Computed values

| formula | space group | system | method | calculated smallest direct gap [eV] | experiment |
|---|---|---|---|---|---|
| rhombohedral InGa2B2N5 | R3m | at 1.5 GPa | HSE06 | 2.236 | - |
| HfSe2 | R-3m | at 2 GPa | revPBE0 | 2.871 | HfSe2 (1T, P-3m1) at ambient pressure: smallest direct gap = 2.02 eV (reflectivity) |